crystal; space group; system; theory; remark; result; expt.
Rh8FeCo; Cmmm; -; OFR2; -; total magnetic moment per atom 0.52 μB per atom; -
InGeTe4; Cmc2_1; under an applied pressure of 1.5 GPa; vdW-DF-cx; -; density of states N(E) averaged over approximately EF ± 0.4 eV 0.495 states/eV per atom; -
KUCuS3 (potassium uranium copper sulfide); Cmcm; +1.5% uniaxial deformation along [001]; GGA-PBEsol; -; mean atomic volume 22.9 Å^3/atom; unstrained KUCuS3 (Cmcm): volume = 23.66 Å³/atom (293 K, diffraction)
FePt4Pd4 intermetallic; I4/mmm; -; r²SCAN; -; total magnetic moment per atom 0.65 μB per atom; -
monoclinic Pt3Si; -; (001)-plane biaxial strain: +0.75%; r²SCAN; -; "density of states N(E) averaged over approximately EF ± 0.2 eV 0.196 states/eV per atom; strain energy 1.378 meV per atom; mean in-plane stress (negative in compression) 1.941 GPa"; -
Y2Pt4ZnGa3 intermetallic; P-4m2; uniaxially strained by -3.6% along [110], zero transverse strain; GGA-PBEsol; -; calculated VBM–CBM gap 0.00 eV; -
Y2MnZrS6 (yttrium manganese zirconium sulfide); R3; (10-10)-plane biaxial strain: +1.6%; TM; -; total magnetic moment per atom 0.50 μB per atom; -
TlHgSbBr6; P312; -; HSE; -; mean atomic volume 37.6 Å^3/atom; -
Zn2SiSe4; Fd-3m; -; PET-OMat-S (machine-learned potential); -; E_f -0.33 eV per atom; -
TiReS3Se; R3m; -; HSE06+D3(BJ); -; total magnetic moment per atom 0.13 μB per atom; -
IrPt2Cu3 intermetallic; Pmmm; -; SevenNet-l3i5 (machine-learned potential); -; E_f -0.07 eV per atom; -
Sc2In3Al2N7 (scandium indium aluminum nitride); I4mm; -; PET-OMat-S (machine-learned potential); without LO-TO splitting; highest optical phonon frequency at Γ 751 cm-1; -
PbZrO3 (lead zirconium oxide); Amm2; -; CHGNet 0.3.0+D3(BJ) (machine-learned potential); -; mean atomic volume 15.0 Å^3/atom; volume = 14.36 Å³/atom (diffraction)
Hf2W3Ni intermetallic; C2; under an applied pressure of 8 GPa; HSE; -; mean atomic volume 16.4 Å^3/atom; -
Co2Ge (cobalt germanide); Pnma; ferromagnetic order; r²SCAN; -; total magnetic moment per atom 0.56 μB per atom; -
In5GaS8 (indium gallium sulfide); I-4; -; MACE-MPA-0 (machine-learned potential); -; E_f -0.49 eV per atom; -
Ga3N2As; R3; under an applied pressure of 1.5 GPa; r²SCAN; -; mean atomic volume 14.6 Å^3/atom; -
VSnNbS6; R3; -; rev-vdW-DF2; -; E_f -0.81 eV per atom; -
Ti2FeIr2CuGa2; P-4m2; -; MACE-MPA-0 (machine-learned potential); -; incompressibility 203 GPa; -
Ni3Fe2Co3 intermetallic; Pm; -; GGA-PBEsol; doubtful: the run may have ended in a false, metastable or unconverged electronic or spin state; total magnetic moment per atom 0.71 μB per atom; -
CoRuAl intermetallic; I4mm; -; PBEsol+DMFT; -; "largest lasting magnetic moment of any d shell in the paramagnetic regime 0.700 μ_B; maximum instantaneous local moment of a d shell 1.546 μ_B; quasiparticle mass enhancement 1/Z 1.891"; -
Sr2SiO4; I4/mmm; -; vdW-DF-C09; -; mean atomic volume 12.0 Å^3/atom; -
PbHg4S5 (lead mercury sulfide); P3m1; -; GGA-PBEsol; -; calculated VBM–CBM gap 0.00 eV; -
HfZr3VO10 (hafnium zirconium vanadium oxide); R3m; -; SevenNet-0 (machine-learned potential); -; incompressibility 223 GPa; -
MnGaB (manganese gallium boride); Cmmm; -; SG4; -; mean atomic volume 10.7 Å^3/atom; -
Al3Sc2In2N7; I4/mmm; +1.5% biaxial strain in the (001) plane, other dimensions held; LAK; -; calculated VBM–CBM gap 1.28 eV; -
ZrNb4; C2/m; -; r²SCAN; -; "density of states N(E) averaged over approximately EF ± 0.2 eV 1.492 states/eV per atom; GH 20.69 GPa; Young's modulus E in the Hill approximation 59.32 GPa; Poisson's ratio (Hill) 0.434; speed of sound (longitudinal, polycrystalline) 4.661 km s⁻¹; polycrystalline transverse sound velocity 1.595 km s⁻¹"; -
Ba3Sr2CaPd3Ag3; C2; -; HSE; -; calculated VBM–CBM gap 0.00 eV; -
NbW5Mo intermetallic; Fmm2; -; HSE03; -; density of states N(E) averaged over approximately EF ± 0.2 eV 0.347 states/eV per atom; -
Ca2Ni6SnC (calcium nickel tin carbide); R-3m; (0001)-plane biaxial strain: +2.4%; r²SCAN; doubtful: the average over energy may be far from the value at the Fermi level itself, and can even change the other way; density of states N(E) averaged over approximately EF ± 0.2 eV 0.540 states/eV per atom; -
KLaSn2O6 (potassium lanthanum tin oxide); P4/mmm; -; GGA-PBEsol; -; calculated VBM–CBM gap 1.46 eV; -
Pt2AgAuGa4 intermetallic; Pm; (010)-plane biaxial strain: +1%; GGA-PBEsol; -; "density of states N(E) averaged over approximately EF ± 0.2 eV 0.248 states/eV per atom; strain energy 1.192 meV per atom; mean in-plane stress (negative in compression) 1.091 GPa"; -